Computed values

formula  space group  system  experimental value  method  remark  EA [eV]
InGaAsBi  R3m  (11-20) surface, 11.0 Å film  -  PBEsol+D3(BJ)  -  4.08
Na3I2Br  P-6m2  (11-20) surface, 6.5 Å film  -  hybrid DFT (HSE06)  -  2.10
ordered Na2S0.5Se0.5(101) surface  P4/mmm, tetragonal  7.7 Å thick film  -  AM05  -  1.26
Ga2Al3P4As(11-20) surface  R3m, rhombohedral  5.8 Å thick film  -  DFT-PBEsol  -  5.15
B2 potassium chloride(110) surface  -  16.3 Å thick film  KCl (Fm-3m): electron affinity = 0.38 eV (single crystal, additively coloured crystal with K colloids, 300-450 C, assuming metal work function 2.2 eV, electronic conductivity temperature dependence)  PBE+D4  -  1.16
ordered Hf0.5Zr0.5S3  -  atomically thin sheet  -  DFT-PBEsol  -  4.94
zinc-blende iron mononitride(110) surface  F-43m, cubic  5.9 Å thick film  -  RPBE  doubtful  4.85
tetragonal lanthanum vanadate(100) surface  -  7.5 Å thick film  -  DFT (r2SCAN)  -  3.83
alpha-lithium aluminum oxide(11-20) surface  -  14.0 Å thick film  -  DFT (r2SCAN)  -  1.78
ordered ZnS0.8Se0.2(11-20) surface  R3m, rhombohedral  3.9 Å thick film  -  DFT-PBE  -  3.33
W2MoS3Se3  Cm, monoclinic  atomically thin sheet, 2 monolayers  -  DFT-PBE  doubtful  3.66
ordered CdS0.5Se0.5(11-20) surface  P3m1, trigonal  6.4 Å thick film  -  PBEsol+D3(BJ)  -  4.16
WMoS4  Pmmn  sheet, 1 layer  -  rev-vdW-DF2  -  4.26
BaPbH6  R-3m  (11-20) surface, 7.2 Å film  -  DFT-PBEsol  -  4.24
Hf2Sn2S3Se5  Cm, monoclinic  atomically thin sheet, 2 monolayers  -  rev-vdW-DF2  doubtful  5.33
ordered Ga0.5Al0.5N(11-20) surface  P3m1, trigonal  7.9 Å thick film  -  DFT (LDA)  -  3.84
NaInF4(11-20) surface  R-3m, rhombohedral  7.8 Å thick film  -  HSE06@PBE  -  3.68
zinc chloride  R-3m, rhombohedral  atomically thin sheet, 4 monolayers  -  HSE06@PBE  -  3.09
1T-hafnium disulfide  P-3m1, trigonal  atomically thin sheet, 5 monolayers  -  PBE+D3(BJ)  -  5.23
ScTlS2(11-20) surface  P63/mmc, hexagonal  7.6 Å thick film  -  DFT-PBE  -  2.90
SrCaO2  P-6m2  (11-20) surface, 8.5 Å film  -  r²SCAN+rVV10  -  1.21
ordered GeSe0.5Te0.5  P21/m, monoclinic  atomically thin sheet, 1 monolayer  -  DFT-PBEsol  -  3.42
lithium aluminum disulfide(11-20) surface  P3m1, trigonal  11.3 Å thick film  -  PBEsol+D3  -  3.59
alpha-germanium selenide  Pnma, orthorhombic  atomically thin sheet, 3 monolayers  GeSe (Pnma): electron affinity = 4.27 eV (ionisation energy less the band gap)  DFT (LDA)  -  3.93